First-principles data

At the DFT (r2SCAN) level, rubidium fluoroborate (space group P4/nbm, tetragonal) shows a ΔH$_f$ of -3.22 eV atom⁻¹. As measured, RbBF4 (Pnma) has a formation enthalpy of -1880 kJ/mol (298.15 K, National Bureau of Standards critical evaluation of thermochemical measurements).
At the DFT (r2SCAN) level, Ag$_3$K$_3$Sb$_2$ (space group R$\bar{3}$m, rhombohedral) shows a ΔH$_f$ of -0.43 eV atom⁻¹.
According to DFT (r2SCAN), Co$_2$KS$_4$Sc (space group P$\bar{3}$m1, trigonal) has a net magnetic moment per magnetic atom with unconstrained spin directions of 0.00 μ_B.
According to r2SCAN+rVV10, SrPd2Sb2 (space group P4/nmm) has a ΔH$_f$ of -0.83 eV atom⁻¹.
At the DFT (PBE) level, F$_4$LuRb (space group P4/mmm, tetragonal) shows a ΔH$_f$ of -3.57 eV atom⁻¹.
According to DFT (r2SCAN), Ni$_2$Sn (space group Fd$\bar{3}$m, cubic) has a ΔH$_f$ of 0.06 eV atom⁻¹.
According to hybrid DFT (HSE06), CoF$_6$Mn (space group R$\bar{3}$, rhombohedral) has a ΔH$_f$ of -2.48 eV atom⁻¹.
According to G0W0@r2SCAN, SrCdO2 (space group R-3m) has a minimum direct G0W0 band gap (r2SCAN starting point) of 3.84 eV and an offset of the smallest direct gap above the band gap in G0W0 starting from r2SCAN of 0.43 eV.
At the r2SCAN+U+rVV10 level, CrNaO$_4$P (space group P2$_1$/m, monoclinic) shows an energy by which FM order is favored over the best competing order of -10.5 meV per magnetic atom.
According to hybrid DFT (HSE06), Cu$_3$HfITe$_3$ (space group R3m, rhombohedral) has a computed band gap E$_g$ of 1.93 eV.
At the hybrid DFT (HSE06) level, Au$_2$O$_5$S (space group Cmme, orthorhombic) shows a computed direct gap E$_g$^dir of 1.64 eV.
According to G0W0@r2SCAN, CsNiO$_2$ (space group I$\bar{4}$2d, tetragonal) (start: r²SCAN) has a fundamental gap from single-shot GW on top of r²SCAN of 1.65 eV, a minimum spin-conserving direct band gap (r2SCAN+G0W0) of 1.72 eV, a splitting between majority- and minority-spin conduction band minima in r²SCAN-based G0W0 of 0.00 eV and a spin splitting ΔE$_{VBM}$ (G₀W₀/r²SCAN) of 0.00 eV.